Computed values

Q: What does r²SCAN give for Al2Si2O7 in No. 227 (remark: doubtful: two programs disagree under PBEsol)?
A: The direction-averaged hole mass mh (harmonic mean) is 1.440 m0.

Task: estimate the r²SCAN result for strontium uranium nickel oxide (Sr2UNiO6) in No. 225 (remark: doubtful).
Answer: direction-averaged hole mass mh (harmonic mean) 1.555 m0

Task: estimate the r²SCAN result for Al8N2AsP3Sb2 in No. 5.
Answer: direction-averaged hole mass mh (harmonic mean) 0.932 m0 and median optical transition energy E_med 4.684 eV

Q: What does r²SCAN give for Pb2Zn3Se3Te2 in No. 160 (1 GPa)?
A: The direction-averaged hole mass mh (harmonic mean) is 0.440 m0.

Q: What does LAK give for lead cobalt fluoride (PbCoF4) in No. 12 (remark: doubtful)?
A: The direction-averaged hole mass mh (harmonic mean) is 4.407 m0.

Q: What does PBEsol give for Ca4BiSe2Cl in No. 139 (remark: doubtful)?
A: The direction-averaged hole mass mh (harmonic mean) is 0.350 m0.

Task: estimate the r2SCAN+rVV10 result for Se2S in No. 1 ((001) biaxial strain, ε∥ = -3.6%, ε⊥ = 0).
Answer: direction-averaged hole mass mh (harmonic mean) 0.856 m0, energy difference ΔE with respect to the unstrained lattice 7.985 meV/atom and direction-averaged in-plane stress σip (positive for tension) -1.232 GPa

Task: estimate the r2SCAN+D4 result for C2HgN2O2 in C2/m (remark: doubtful).
Answer: direction-averaged hole mass mh (harmonic mean) 1.571 m0

Q: What does r²SCAN give for barium lanthanum oxide (Ba3La4O9) in No. 146?
A: The direction-averaged hole mass mh (harmonic mean) is 2.306 m0.

Task: estimate the PBEsol result for osmium thallium bromide (OsTlBr6) in No. 166.
Answer: direction-averaged hole mass mh (harmonic mean) 1.179 m0 and maximum spin magnetic moment on a single atom 1.606 μB

Task: estimate the revTPSS result for pyrite-type SnO2 in No. 205 (+3.38% shear, axes [110] and [001]) (remark: doubtful).
Answer: direction-averaged hole mass mh (harmonic mean) 2.213 m0

Q: What does PBEsol give for barium hafnium lead oxide (BaHfPb2O6) in No. 99 (remark: doubtful)?
A: The direction-averaged hole mass mh (harmonic mean) is 0.906 m0.

Task: estimate the r2SCAN+D3(BJ) result for C10H6S2 in P-1 (on the lattice of C10H6Se2) (remark: doubtful).
Answer: direction-averaged hole mass mh (harmonic mean) 3.390 m0

Q: What does PBEsol give for Au2HPSe4 in P1?
A: The direction-averaged hole mass mh (harmonic mean) is 0.650 m0.

Task: estimate the PBEsol result for cadmium mercury zinc sulfide (Cd3Hg2Zn3S8) in No. 156.
Answer: direction-averaged hole mass mh (harmonic mean) 0.272 m0

Q: What does SCAN+rVV10 give for TlSnSbBr6 in No. 149?
A: The direction-averaged hole mass mh (harmonic mean) is 0.567 m0.

Task: estimate the revTPSS result for molybdenum tungsten nitride (MoWN4) in No. 187 (+3% (11-20) biaxial strain).
Answer: direction-averaged hole mass mh (harmonic mean) 0.426 m0

Q: What does rVV10 give for C2H6Zn in P21/c (at 4 GPa)?
A: The direction-averaged hole mass mh (harmonic mean) is 1.646 m0.

Task: estimate the mTASK result for tungsten sulfide (WS2) in No. 187.
Answer: direction-averaged hole mass mh (harmonic mean) 0.903 m0
As measured, WS2 (single layer, P63/mmc) has a hole mass of 0.39 m_e (monolayer, film, 300 K, parabolic fit of ARPES bands).

Task: estimate the optB88-vdW result for cesium zinc phosphide (CsZnP) in No. 187.
Answer: direction-averaged hole mass mh (harmonic mean) 0.235 m0, G_VRH 26.43 GPa, Young's modulus (Voigt–Reuss–Hill average) 65.27 GPa, C11 94.47 GPa and C12 29.67 GPa

Q: What does r²SCAN give for vanadium molybdenum oxide (V2MoO8) in No. 5?
A: The direction-averaged hole mass mh (harmonic mean) is 1.558 m0.

Q: What does HSE06+D3 give for GeH3Cl in No. 36 (remark: doubtful)?
A: The direction-averaged hole mass mh (harmonic mean) is 1.561 m0.

Task: estimate the r²SCAN result for Pb4CdS2Te3 in No. 8 (1 GPa).
Answer: direction-averaged hole mass mh (harmonic mean) 0.235 m0

Task: estimate the r2SCAN+rVV10 result for litharge (PbO) (-2% [100] uniaxial strain).
Answer: direction-averaged hole mass mh (harmonic mean) 1.797 m0, energy difference ΔE with respect to the unstrained lattice 0.045 meV/atom and uniaxial stress (+ tensile, − compressive) -0.026 GPa